Q: What does DFT (r2SCAN) give for Ag3InGeO5 [No. 12]?
A: The volumetric mass density is 7.27 g/cm³, the decomposition energy (negative if stable) is 36 meV per atom, the cohesive energy per atom is 3.97 eV atom⁻¹ and the DOS at the Fermi level is 0.03 per eV per atom.

Q: What does r²SCAN+DMFT at 600 K with a fixed double counting give for Sr2Fe3RuSi4 [No. 129] (double counting: fixed, bands: r2scan, kelvin: 600)?
A: The magnetic-ion share of the DMFT DOS at the gap edge where that share is smaller (0 if gapless or if a wide band sets the gap) is 0.00 %.

Q: What does DFT (r2SCAN) give for the olivine-type Mg2GeS4 (1 2 1) surface?
A: The surface formation energy is 0.53 J/m^2.

Q: What does r²SCAN+rVV10 give for InSe [No. 15]?
A: The cell volume per atom is 29.4 Å³/atom.

Q: What does DFT (r2SCAN) give for Rb3Y2(AsO4)3 [No. 230]?
A: The net magnetic moment μ is 0.00 μB/atom.

Q: What does r²SCAN+DMFT at 600 K with a fixed double counting, paramagnetic give for FeS [No. 69] (double counting: fixed, bands: r2scan, kelvin: 600)?
A: The DMFT-calculated electronic gap of the paramagnet is 0.0 eV, the largest long-lived local moment along one axis in paramagnetic DMFT is 2.10 μB and the maximum root-mean-square z component of the instantaneous local moment in DMFT is 2.57 μB.
When FeS (P-62c) is measured, the band gap is 0.1 eV (p-type).

Q: What does r²SCAN+rVV10 give for HfInBiSe [No. 164]?
A: The net magnetic moment μ is 0.00 μB/atom.

Task: estimate the DFT (r2SCAN) result for perovskite DyFeO3.
Answer: formation enthalpy -2.84 eV atom⁻¹
Experiment gives it a formation enthalpy of -1379 kJ/mol (compiled experimental thermochemistry).

Task: estimate the r²SCAN+rVV10 result for Y2PtP2S [No. 6].
Answer: volumetric mass density 6.67 g/cm³, decomposition energy (negative if stable) 105 meV per atom, cohesive energy per atom 5.79 eV atom⁻¹ and DOS at the Fermi level 0.18 per eV per atom

Q: What does r²SCAN+U give for LaTi3O6 [No. 2]?
A: The cell volume per atom is 11.5 Å³/atom.

Task: estimate the DFT (r2SCAN) result for Sr2Zn2SiN4 [Pnma].
Answer: cell volume per atom 14.1 Å³/atom

Task: estimate the hybrid DFT (HSE06) result for PdTiF6 [Fm-3m].
Answer: calculated minimum direct band gap 4.39 eV

Q: What does DFT (PBEsol) give for Ba3Nb2Mo2O12 [No. 166]?
A: The net magnetic moment μ is 0.00 μB/atom.

Q: What does r²SCAN+rVV10 give for Cr2IrSe5 [No. 12]?
A: The cell volume per atom is 19.7 Å³/atom.

Task: estimate the hybrid DFT (HSE06) result for KNaBaMgI6 [No. 9].
Answer: calculated band gap 4.44 eV

Q: What does DFT (r2SCAN) give for BeAl2C2 [No. 164]?
A: The cell volume per atom is 9.9 Å³/atom.

Task: estimate the DFT (r2SCAN) result for Ba5TbTe3 [No. 129] (remark: 4f moments left out; the magnetic order is undecided).
Answer: largest atomic magnetic moment 0.26 μB, μ_0M_s 0.02 T and magnitude of the spin polarization at the Fermi level 1 %

Task: estimate the DFT (r2SCAN) result for the Hf2MnAl3 (11-23) surface [No. 166].
Answer: surface formation energy 1.91 J/m^2

Task: estimate the DFT (r2SCAN) result for In2HfO5 [No. 2].
Answer: cell volume per atom 12.7 Å³/atom

Q: What does DFT (r2SCAN) give for Zn2InN [P1]?
A: The cell volume per atom is 15.3 Å³/atom.

Task: estimate the r²SCAN+rVV10 result for Y3RuSb6 [No. 57].
Answer: cell volume per atom 25.8 Å³/atom

Task: estimate the DFT (r2SCAN) result for La3ZrN4 [No. 13].
Answer: net magnetic moment μ 0.00 μB/atom

Q: What does DFT (r2SCAN) give for La3Th4Ga3 [No. 229]?
A: The formation enthalpy is -0.24 eV atom⁻¹.

Q: What does r²SCANh give for K2TiSe3 [No. 36]?
A: The calculated minimum direct band gap is 1.73 eV, the calculated electronic band gap Eg with SOC included is 1.71 eV, the volumetric mass density is 3.33 g/cm³ and the decomposition energy (negative if stable) is -18 meV per atom.

Q: What does r²SCAN+U give for Ni2FeO3 [No. 15]?
A: The largest atomic magnetic moment is 3.39 μB, the μ_0M_s is 0.00 T and the magnetic energy difference ΔE = E_other − EFM (lowest-energy other order) is -78.2 meV per magnetic atom.

Q: What does hybrid DFT (HSE06) give for Cd4Sb2O9 [P-3c1]?
A: The calculated minimum direct band gap is 2.45 eV.

Task: estimate the r²SCAN+rVV10 result for ZnBe2Se3 [Cmc21].
Answer: volumetric mass density 4.74 g/cm³, decomposition energy (negative if stable) 11 meV per atom and cohesive energy per atom 3.82 eV atom⁻¹

Task: estimate the DFT (r2SCAN) result for Ba2Ag4O3 [No. 166] (remark: the magnetic order is undecided).
Answer: largest atomic magnetic moment 0.45 μB, μ_0M_s 0.03 T, magnitude of the spin polarization at the Fermi level 78 % and magnetic energy difference ΔE = E_other − EFM (lowest-energy other order) 0.0 meV per magnetic atom

Q: What does r²SCAN+rVV10 give for AlTaWO7 [No. 14]?
A: The calculated band gap is 3.01 eV.

Task: estimate the r²SCAN+U result for LuMnBO5 [No. 14].
Answer: net magnetic moment μ 0.00 μB/atom

Q: What does DFT (r2SCAN) give for the CoNiB (0 1 1) surface [No. 69]?
A: The surface formation energy is 2.61 J/m^2.

Q: What does DFT (r2SCAN) give for NaSrTiRuO6 [No. 82]?
A: The largest atomic magnetic moment is 1.42 μB, the μ_0M_s is 0.00 T and the magnetic energy difference ΔE = E_other − EFM (lowest-energy other order) is -132.4 meV per magnetic atom.